ordered SnS₁.₆Se₀.₄ [C2/m]; r2SCAN+D3(BJ)-ATM; calculated direct band gap 1.312 eV
BaAuGa₂ (001) [Cmcm], 7.2 Å slab; r2SCAN+SOC; work function Φ 2.95 eV
Ca₂ZnGa₃Al₄ [P-4m2], neutral Ga vacancy (VGa) (4-fold site), 30 atoms per supercell; HSE06; DOS within ~0.4 eV of E_F 0.257 states/eV per atom
In₄N₃As [Cm], Si at the In position (SiIn) (next to 4 N), 1 in every 16 substituted; r²SCAN; unit cell dimension a 13.62 Å; cell parameter along the b axis 3.702 Å; unit-cell edge length c 6.439 Å; mean distance between the dopant and its 4 nearest neighbours 1.845 Å; change in cell volume per atom -2.590 %
rock-salt GaAs [Fm-3m]; GFN1-xTB (tight binding); atomic volume 19.6 A^3/atom; vs experimental value: GaAs (F-43m): volume 22.59 Å³/atom (diffraction)
NiCuF₆ (11-20) [R-3], 12.2 Å slab; PBEsol; work function Φ 8.86 eV
Mg₁₄InBi [P-6m2], neutral interstitial He (Heᵢ), 48 atoms per supercell; r2SCAN+SOC; DOS within ~0.4 eV of E_F 0.379 states/eV per atom
Ba₃Ti₂InO₉ [P-3m1], neutral interstitial B (Bᵢ), 30-atom host supercell, chemical potentials taken from the elemental phases; SevenNet-0 (machine-learned potential); formation energy -4.03 eV